DFT results

When YCoGa$_5$ in P4/mmm, no. 123 is calculated with PBEsol, the mean atomic volume is 16.6 Å^3/atom.
As measured, unstrained H8NC3Cl (P21/c) has a volume of 9.42 Å³/atom (296 K, diffraction). When H$_8$NC$_3$Cl in P2$_1$/c, no. 14 (+2.4% uniaxial strain along [010]) is calculated with r²SCAN+D3(BJ)-ATM, the mean atomic volume is 9.3 Å^3/atom.
Measurements on NaH (Fm-3m) find a volume of 14.53 Å³/atom (diffraction). When B1 NaH is calculated with PBEsol, the mean atomic volume is 13.8 Å^3/atom.
When CsAgPdSe$_2$ in Imm2, no. 44 is calculated with r2SCAN, the mean atomic volume is 29.7 Å^3/atom.
We ran PBEsol on orthorhombic Ag2AlTe4Zn in Aem2 and found that its mean atomic volume is 29.4 Å^3/atom.
When UPt$_2$Al$_3$ in P6/mmm, no. 191 is calculated with r2SCAN (remark: not the ground state; doubtful), the mean atomic volume is 17.6 Å^3/atom.
We ran PBEsol on MgHg$_2$ZnTe$_4$ in P$\bar{4}$m2, no. 115 (-0.5% uniaxial strain along [001]) and found that its mean atomic volume is 32.4 Å^3/atom.
As measured, CH3N3O2S (P-1) at ambient pressure has a volume of 11.45 Å³/atom (120 K, diffraction). When CH$_3$N$_3$O$_2$S in P$\bar{1}$, no. 2 (at 0.5 GPa) is calculated with HSE06+D3(BJ), the mean atomic volume is 11.0 Å^3/atom.
When Mn$_2$CrSe$_6$ in C2/m, no. 12 is calculated with rev-vdW-DF2, the mean atomic volume is 20.0 Å^3/atom.
We ran PBEsol on MAX-phase Ta$_2$GaC (at 4 GPa) and found that its mean atomic volume is 13.8 Å^3/atom.
As measured, Te (P3121) has a volume of 33.94 Å³/atom (diffraction). When Te in Pm$\bar{3}$m, no. 221 is calculated with PET-MAD-S 1.6 (machine-learned potential), the mean atomic volume is 32.5 Å^3/atom.
We ran r2SCAN on Cu$_4$Al in P2$_1$3, no. 198 and found that its mean atomic volume is 12.2 Å^3/atom.
We ran SevenNet-0 (machine-learned potential) on MnIrCoAl in P4/nmm, no. 129 and found that its mean atomic volume is 13.1 Å^3/atom.
We ran PBEsol on V$_5$Se$_4$ in I4/m, no. 87 (+0.75% biaxial strain in the (001) plane) and found that its mean atomic volume is 15.5 Å^3/atom.
When CdAs$_2$ in I4$_1$22, no. 98 (-1% biaxial strain in the (110) plane) is calculated with PBEsol, the mean atomic volume is 24.3 Å^3/atom.
When SrMgAg$_5$ in I$\bar{4}$m2, no. 119 is calculated with r2SCAN, the mean atomic volume is 20.7 Å^3/atom.
When Lu$_4$Sb$_2$BiAs in R$\bar{3}$m, no. 166 (R-3m order with 20% unlike pairs) is calculated with PBEsol, the mean atomic volume is 26.1 Å^3/atom.
When Ne in P6$_3$/mmc, no. 194 is calculated with r²SCAN+D3(BJ) (remark: doubtful: two programs disagree under rVV10), the mean atomic volume is 17.3 Å^3/atom.
When TaNbFe in Fmmm, no. 69 is calculated with HSE06, the mean atomic volume is 15.4 Å^3/atom.
When ordered Cd$_{0.5}$Zn$_{0.5}$Te in P$\bar{4}$m2, no. 115 (+1% uniaxial strain along [110]) is calculated with PBEsol, the mean atomic volume is 31.0 Å^3/atom.
We ran PBEsol on ordered Cs$_{1.5}$Na$_{0.5}$S in P$\bar{4}$m2, no. 115 and found that its mean atomic volume is 38.9 Å^3/atom.
When YSi2 (P6/mmm) is measured, the volume is 17.71 Å³/atom (diffraction). When YSi$_2$ in Cmcm, no. 63 is calculated with BEEF-vdW, the mean atomic volume is 20.0 Å^3/atom.
We ran PBEsol on TbOF in P4/nmm, no. 129 and found that its mean atomic volume is 11.7 Å^3/atom.
When NbW in Amm2, no. 38 (+0.8% uniaxial strain along [001]) is calculated with r2SCAN, the mean atomic volume is 16.8 Å^3/atom.